First-principles data

According to r2SCAN, the (100) surface of HfMo (space group Pm-3m) has a surface energy per unit area of 2.09 J m-2. At the r2SCAN level, CaFe2O4-type SrIn2O4 shows a shear modulus of 72 GPa and an elastic modulus of 185 GPa. According to r2SCAN0, CsCl-type MgO has a magnetic moment of 0.00 μB/atom. At the r2SCAN level, Be2Sc2Al4O11 (space group C2/c) shows an average volume per atom of 9.2 Å^3/atom. At the r2SCAN+rVV10 level, Rb2CuNbTe4 (space group Fddd) shows an average volume per atom of 36.0 Å^3/atom. At the r2SCAN+rVV10 level, BiScO4 (space group P2/c) shows a formation enthalpy of -2.13 eV atom⁻¹. According to r2SCAN+rVV10, against HSE06's band edges, Sb on Te's site in Ag2SiTeO6 (space group R3) has a dopant acceptor level above the VBM of 0.86 eV and an energy separation between the deepest defect level and the nearest band edge of 0.86 eV. According to r2SCAN, atokite (Pd3Sn) has an average volume per atom of 16.0 Å^3/atom. In the lab, Pd3Sn (Pm-3m) shows a volume of 15.61 Å³/atom (diffraction).